Computed values

* ZnGaPO (P2): r2SCAN+rVV10 volume 16 Å³/atom
* Cu3Ga3Al2P2Se6 (I-43m): r2SCAN+rVV10 volume 21 Å³/atom
* SrMg5Ge3 (P4/nmm): r²SCAN volume 23 Å³/atom
* Cu3GaO6 (Ia-3): r²SCAN volume 10 Å³/atom
* CsI2Cl (R3m): r²SCAN volume 43 Å³/atom
* Ni3Pd5Ag (I4mm): r²SCAN volume 14 Å³/atom
* Zn4MoN4 (P21): r²SCAN volume 13 Å³/atom
* SrLa2WO7 (P21/c): HSE06 volume 14 Å³/atom
* Ga2Te (P-1): r2SCAN+rVV10 volume 26 Å³/atom
* CuZnV2O6 (P-1): r2SCAN+U volume 12 Å³/atom
* Ge2S3F2 (Pnma): r2SCAN+rVV10 volume 21 Å³/atom
* BaVO3 (R-3m): r²SCAN volume 13 Å³/atom
* Ac3BiS3 (R3c): r2SCAN+rVV10 volume 29 Å³/atom
* PtGeSe (Pmn21): r2SCAN+rVV10 volume 19 Å³/atom [experimental value: PtGeSe (Pca21): volume = 18.24 Å³/atom (diffraction)]
* BaMnAs (P4/nmm): r²SCAN volume 30 Å³/atom
* CoHf2Se6 (P-3m1): optB86b-vdW volume 23 Å³/atom
* C-type yttrium(III) oxide: r2SCANh volume 15 Å³/atom [experimental value: volume = 14.87 Å³/atom (diffraction)]
* MnSi2B2O8 (P-3c1): r2SCAN+U volume 10 Å³/atom
* RhTaMoO7 (P21/c): r2SCAN+rVV10 volume 11 Å³/atom
* P4Se2S8 (I41/amd): r²SCAN volume 30 Å³/atom
* Ti2TcO6 (Pbcn): r²SCAN volume 10 Å³/atom
* BaFe2(PO4)2 (P1): r2SCAN+U volume 12 Å³/atom
* CoPtGa2O6 (P-1): r2SCAN+U volume 11 Å³/atom
* Co2B6O9F3(NO3) (P3): r2SCAN+U+rVV10 volume 10 Å³/atom